First-principles data

As measured, Ba0.5La0.5CoO3 (P4/mmm) has a saturation moment per atom of 0.3 μB (5 K, SQUID magnetometry). We ran r2SCAN on BaLaCo₂O₆ (space group P4/nmm) and found that its largest atom-resolved magnetic moment is 2.63 Bohr magnetons, its magnetisation μ_0M is 0.50 T and its FM stabilisation energy against the most favourable competing order is 2 meV per magnetic atom.
We ran r2SCAN+rVV10 on Tl₂Ca₄O₅ (space group P-3m1) and found that its mass density is 6.14 g/cm3, its formation energy with respect to competing phases is 1 meV per atom and its cohesive energy is 5.11 eV per atom.